{"compound": "BaTm2CuO5", "space_group": "Pnma", "method": "PBE+D3", "remark": "of the electrons alone, at long wavelengths", "index of refraction (n)": 2.54, "birefringence δ": 0.545}
{"compound": "fluorite EuF2", "method": "PBEsol+U", "remark": "of the electrons alone, at long wavelengths, on the crystal relaxed again in that", "index of refraction (n)": 1.58, "experiment": "refractive index = 1.555 (fluorite)"}
{"compound": "Sr(NO3)2", "space_group": "Pa-3", "system": "r2SCAN-optimized structure", "method": "HSE", "remark": "on the structure from r²SCAN, of the electrons alone, at long wavelengths", "index of refraction (n)": 1.55, "birefringence δ": 0.000, "experiment": "refractive index = 1.5878 (cubic, at 589 nm)"}
{"compound": "rock-salt BaO", "space_group": "Fm-3m", "method": "revPBE+D3", "remark": "of the electrons alone, at long wavelengths", "index of refraction (n)": 2.04, "birefringence δ": 0.000, "experiment": "refractive index = 1.98 (rock-salt, at 589 nm)"}
{"compound": "zinc-blende GaP", "space_group": "F-43m", "method": "r²SCAN", "remark": "of the electrons alone, at long wavelengths", "index of refraction (n)": 3.03, "experiment": "refractive index = 3.3 (at 1-2 THz)"}
{"compound": "antifluorite Mg2Ge", "space_group": "Fm-3m", "system": "r2SCAN-optimized structure", "method": "r2SCAN with independent particles and r2SCAN's gap", "remark": "at long wavelengths", "index of refraction (n)": 3.66, "birefringence δ": 0.000, "experiment": "refractive index = 3.73"}
{"compound": "orthorhombic LaGaO3", "space_group": "Pnma", "method": "HSE06+D3", "remark": "of the electrons alone, at long wavelengths", "index of refraction (n)": 2.09, "birefringence δ": 0.0333}
{"compound": "rock-salt RbBr", "space_group": "Fm-3m", "method": "revPBE+D3", "remark": "of the electrons alone, at long wavelengths", "index of refraction (n)": 1.56, "birefringence δ": 0.000, "experiment": "refractive index = 1.532 (at 2000 nm)"}
{"compound": "xenotime TbPO4", "method": "r2SCANh", "remark": "of the electrons alone, at long wavelengths", "index of refraction (n)": 1.75, "birefringence δ": 0.0957, "experiment": "refractive index = 1.866 (at 589 nm, along c)"}
{"compound": "zinc-blende AlAs", "method": "r2SCAN0", "remark": "of the electrons alone, at long wavelengths", "index of refraction (n)": 2.75, "birefringence δ": 0.000, "experiment": "refractive index = 2.95 (at 850 nm)"}
{"compound": "B1 LiH", "method": "LDA", "remark": "of the electrons alone, at long wavelengths", "index of refraction (n)": 2.23, "birefringence δ": 0.000, "experiment": "refractive index = 1.9 (prism indices at 436-589 nm extrapolated to infinite wavelength)"}
{"compound": "zinc-blende InP", "method": "RPBE", "remark": "of the electrons alone, at long wavelengths", "index of refraction (n)": 3.44, "birefringence δ": 0.000, "experiment": "refractive index = 3.1 (298 K)"}
{"compound": "spinel CoCr2O4", "space_group": "Fd-3m", "method": "HSEsol", "remark": "of the electrons alone, at long wavelengths", "index of refraction (n)": 2.20, "birefringence δ": 0.000}
{"compound": "TlTiO(PO4)", "space_group": "Pna21", "method": "r2SCAN+D3", "remark": "D3 may have made this false; of the electrons alone, at long wavelengths", "index of refraction (n)": 2.06, "birefringence δ": 0.0758}
{"compound": "Ag2MoO4", "space_group": "Fd-3m", "method": "LDA", "remark": "of the electrons alone, at long wavelengths", "index of refraction (n)": 2.47, "birefringence δ": 0.000}
{"compound": "perovskite BaSnO3", "method": "r²SCAN", "remark": "of the electrons alone, at long wavelengths", "index of refraction (n)": 2.08, "experiment": "refractive index = 1.94 (single crystal, at 1000 nm, melt-grown)"}
{"compound": "rhombohedral KIO3", "space_group": "R3m", "method": "r2SCANh", "remark": "of the electrons alone, at long wavelengths", "index of refraction (n)": 1.79, "birefringence δ": 0.131, "experiment": "KIO3 (P1): refractive index = 1.6967 (single crystal, at 589.3 nm, least principal value)"}
{"compound": "CdCr2Se4 spinel", "system": "r2SCAN-optimized structure", "method": "r2SCAN with independent particles and HSE06's gap", "remark": "at long wavelengths", "index of refraction (n)": 2.97, "birefringence δ": 0.000, "experiment": "refractive index = 3.02 (spinel, 298 K)"}
{"compound": "chalcopyrite CdGeP2", "system": "r2SCAN-optimized structure", "method": "HSE", "remark": "on the structure from r²SCAN, of the electrons alone, at long wavelengths", "index of refraction (n)": 3.14, "birefringence δ": 0.0131, "experiment": "refractive index = 3.15 (chalcopyrite, at 10600 nm), size of the birefringence = 0.0551 (at 850 nm, optically positive, prism)"}
{"compound": "scheelite SrWO4", "space_group": "I41/a", "method": "PBE+U", "remark": "of the electrons alone, at long wavelengths", "index of refraction (n)": 1.86, "birefringence δ": 0.00971, "experiment": "refractive index = 1.8618 (at 589 nm, in the basal plane)"}
{"compound": "α-SnS", "system": "after r2SCAN+rVV10 structural relaxation", "method": "r2SCAN+rVV10 with independent particles and r2SCAN+rVV10's gap", "remark": "at long wavelengths", "index of refraction (n)": 3.59, "birefringence δ": 0.212, "experiment": "SnS (Pnma): refractive index = 3.6 (single crystal, doped, infrared reflectivity)"}
{"compound": "CaTa2O6", "space_group": "Pnma", "method": "HSEsol", "remark": "of the electrons alone, at long wavelengths", "index of refraction (n)": 2.07, "birefringence δ": 0.152}
{"compound": "Ba3Sr2Ti5O15", "space_group": "C2/m", "method": "r2SCANh", "remark": "of the electrons alone, at long wavelengths", "index of refraction (n)": 2.34, "birefringence δ": 0.00246, "experiment": "Ba0.6Sr0.4TiO3 (alloy, Pm-3m): refractive index = 2.2 (film, at 790 nm)"}
{"compound": "zinc-blende ZnTe", "method": "RPBE", "remark": "of the electrons alone, at long wavelengths", "index of refraction (n)": 2.98, "birefringence δ": 0.000, "experiment": "refractive index = 2.71 (sphalerite, 298 K, average between LO phonon and gap (n infinity))"}
{"compound": "wolframite-type MgMoO4", "space_group": "P2/c", "method": "r2SCAN+D3", "remark": "of the electrons alone, at long wavelengths", "index of refraction (n)": 2.12, "birefringence δ": 0.261, "experiment": "MgMoO4 (C2/m): refractive index = 1.83 (powder, at 589 nm, middle principal value, grain immersion in white light)"}
{"compound": "paratellurite (TeO2)", "system": "r2SCAN-optimized structure", "method": "r2SCAN with independent particles and HSE06's gap, at long wavelengths", "index of refraction (n)": 2.21, "birefringence δ": 0.115, "experiment": "refractive index = 2.41 (paratellurite, single crystal), size of the birefringence = 0.16 (paratellurite, single crystal, at 589 nm)"}
{"compound": "1:2 ordered perovskite Ba3MgNb2O9", "method": "BLYP", "remark": "of the electrons alone, at long wavelengths", "index of refraction (n)": 2.17, "birefringence δ": 0.0415}
{"compound": "double perovskite Ba2MgWO6", "space_group": "Fm-3m", "system": "on the r2SCAN structure", "method": "r2SCAN with independent particles and HSE06's gap, at 589 nm", "index of refraction (n)": 2.14, "birefringence δ": 0.000}
{"compound": "NaBrO3", "space_group": "P213", "method": "revPBE", "remark": "of the electrons alone, at long wavelengths", "index of refraction (n)": 1.58, "birefringence δ": 0.000, "experiment": "refractive index = 1.661 (cubic, at 347.15 nm)"}
{"compound": "Ni3(BO3)2", "space_group": "Pnnm", "system": "r2SCAN-D4 optimized structure", "method": "HSE", "remark": "on the structure from r²SCAN+D4, of the electrons alone, at long wavelengths", "index of refraction (n)": 1.90, "birefringence δ": 0.0608}
{"compound": "perovskite RbMnF3", "method": "GGA-PBE", "remark": "of the electrons alone, at long wavelengths", "index of refraction (n)": 1.63, "birefringence δ": 0.000, "experiment": "refractive index = 1.459"}
{"compound": "rock-salt CaS", "method": "GGA-PBE", "remark": "of the electrons alone, at long wavelengths", "index of refraction (n)": 2.23, "birefringence δ": 0.000}